{"formula": "rhombohedral Al2LiO8V3", "sg": "No. 166", "xc": "r²SCAN", "bulk modulus [GPa]": 199}
{"formula": "CaN2", "sg": "I4/mmm", "xc": "r²SCAN", "density [g/cm³]": 2.94, "energy above competing phases [meV/atom]": 8, "cohesive energy [eV/atom]": 4.52}
{"formula": "tetragonal InLaNa2Pb4", "sg": "No. 139", "xc": "r2SCAN+rVV10", "density [g/cm³]": 8.27, "energy above competing phases [meV/atom]": 41, "cohesive energy [eV/atom]": 3.07, "states at Fermi level [per eV per atom]": 0.50}
{"formula": "orthorhombic P4Ta2TiW", "sg": "No. 25", "xc": "r²SCAN", "volume [Å³/atom]": 15.3}
{"formula": "monoclinic UO2(SO4) (uranyl sulfate)", "sg": "No. 12", "xc": "r2SCAN+rVV10", "exfoliation energy [meV/Å²]": 11.9}
{"formula": "tetragonal Pt6ScZn", "sg": "No. 123", "case": "(001) surface plane", "xc": "r²SCAN", "surface energy [J/m2]": 1.87}
{"formula": "Rb3Cr7O12", "sg": "C2/m", "case": "(101) surface", "xc": "r²SCAN", "adsorption energy of whole H2 in r2SCAN [eV]": -0.07}
{"formula": "triclinic Ca8CsGa8GeO42Si6Ta3", "sg": "No. 1", "xc": "r2SCANh", "density [g/cm³]": 4.71, "energy above competing phases [meV/atom]": 36}
{"formula": "trigonal Ba2C12K3La3Pt4Zn4", "sg": "No. 164", "xc": "r2SCAN+rVV10", "volume [Å³/atom]": 20.4}
{"formula": "tetragonal ordered Ga0.8Al0.2N", "sg": "No. 119", "xc": "HSE06", "calculated band gap [eV]": 3.21, "expt.": "Ga0.8Al0.2N (alloy, wurtzite, P63mc): band gap 3.88 eV (film, 295 K, optical transmission)"}
{"formula": "rhombohedral C28GeHf35Sb10Sn3Tl", "sg": "No. 146", "xc": "r²SCAN", "volume [Å³/atom]": 17.8}
{"formula": "triclinic Li3Nb2O6W", "sg": "No. 2", "case": "(001) surface plane", "xc": "r²SCAN", "surface energy [J/m2]": 3.52}